DFT results

HSE06 hybrid DFT gives trigonal Mo2NaO8Tl3 (P-3m1, No. 164) a computed least direct gap of 4.59 eV, a computed band gap with spin-orbit coupling of 4.22 eV and a computed least direct gap with spin-orbit coupling of 4.39 eV.
HSE06 hybrid DFT gives orthorhombic Br4CeCs (Cmcm, No. 63) a computed least direct gap of 4.70 eV.
HSE06 hybrid DFT predicts that RbLi3U4S12 (Im-3) has a computed least direct gap of 2.23 eV.
HSE06 hybrid DFT gives trigonal Ca2O12Sc6Sr (P-3, No. 147) a computed least direct gap of 4.55 eV and a computed band gap with spin-orbit coupling of 4.54 eV.
HSE06 hybrid DFT gives monoclinic CrKO8Se2 (C2/m, No. 12) a computed least direct gap of 4.64 eV.
HSE06 hybrid DFT predicts that monoclinic AsKMgSe3 (P2_1/m, No. 11) has a computed least direct gap of 1.99 eV and a computed band gap with spin-orbit coupling of 1.59 eV.
HSE06 hybrid DFT predicts that rhombohedral C2MnO6Zn (R-3, No. 148) has a computed least direct gap of 5.22 eV.
HSE06 hybrid DFT gives rhombohedral BrO3Rb (R3m, No. 160) a computed least direct gap of 5.41 eV and a computed band gap with spin-orbit coupling of 5.32 eV.
HSE06 hybrid DFT gives rhombohedral O7Pa2Po (R-3m, No. 166) a computed least direct gap of 4.63 eV, a computed band gap with spin-orbit coupling of 3.08 eV and a computed least direct gap with spin-orbit coupling of 3.52 eV.
HSE06 hybrid DFT predicts that monoclinic BiCdFO2 (P2_1/m, No. 11) has a computed least direct gap of 3.96 eV, a computed band gap with spin-orbit coupling of 3.78 eV and a computed least direct gap with spin-orbit coupling of 3.84 eV.
HSE06 hybrid DFT gives triclinic GaPS2Se2 (P1, No. 1) a computed least direct gap of 3.27 eV and a computed band gap with spin-orbit coupling of 2.70 eV.
r2SCAN meta-GGA gives RbKZrO3 (C2/c) a computed least direct gap of 4.07 eV.
HSE06 hybrid DFT gives monoclinic Cr2K2NpS6 (C2/m, No. 12) a computed least direct gap of 2.46 eV.
HSE06 hybrid DFT predicts that NiSc7Br12 (R-3) has a computed least direct gap of 1.09 eV.
GW (G₀W₀@r2SCAN) gives melilite-type Ge2OS6Sr2Zn a computed least direct gap of 4.37 eV, a quasiparticle weight at valence top of 0.78, a quasiparticle weight at conduction bottom of 0.81, a computed band gap with spin-orbit coupling of 4.33 eV and a computed least direct gap with spin-orbit coupling of 4.35 eV. As measured, Ge2OS6Sr2Zn (P-421m) has a band gap of 3.0 eV (optical).
HSE06 hybrid DFT predicts that tetragonal EuGeN2 (I-42d, No. 122) has a computed least direct gap of 2.41 eV.
HSE06 hybrid DFT gives monoclinic HfO6V2 (C2/m, No. 12) a computed least direct gap of 3.00 eV and a computed band gap with spin-orbit coupling of 2.96 eV.
r2SCAN+rVV10 gives monoclinic Mg5Sb3 (Cm, No. 8) a computed least direct gap of 0.95 eV and a computed band gap with spin-orbit coupling of 0.68 eV.
HSE06 hybrid DFT predicts that antifluorite Li2Te has a computed least direct gap of 3.98 eV, a computed band gap with spin-orbit coupling of 2.91 eV and a computed least direct gap with spin-orbit coupling of 3.70 eV.
HSE06 hybrid DFT predicts that cubic CuF6K2Tl (Fm-3m, No. 225) has a computed least direct gap of 0.99 eV.
HSE06 hybrid DFT predicts that Br2CsISn perovskite (P4/mmm, No. 123) has a computed least direct gap of 0.47 eV, a computed band gap with spin-orbit coupling of 0.21 eV and a computed least direct gap with spin-orbit coupling of 0.21 eV. Experimentally, Br2CsISn (alloy, Pm-3m) has a band gap of 1.62 eV (diffuse reflectance). Experimentally, Br2CsISn (alloy, Pm-3m) has a band gap of 1.65 eV (optical absorption onset).
GW (G₀W₀@r2SCAN) predicts that Bi2WO6 (C2/m) has a computed least direct gap of 3.61 eV, a quasiparticle weight at valence top of 0.76, a quasiparticle weight at conduction bottom of 0.78, a computed band gap with spin-orbit coupling of 3.24 eV and a computed least direct gap with spin-orbit coupling of 3.53 eV.
HSE06 hybrid DFT predicts that cubic K2O6PuSc (Fm-3m, No. 225) has a computed least direct gap of 2.94 eV.
HSE06 hybrid DFT gives tetragonal AgIn5Se8 (P-42m, No. 111) a computed least direct gap of 1.25 eV and a computed band gap with spin-orbit coupling of 1.18 eV. In experiments on it, the band gap is 1.1 eV (polycrystal, UV-vis absorption edge).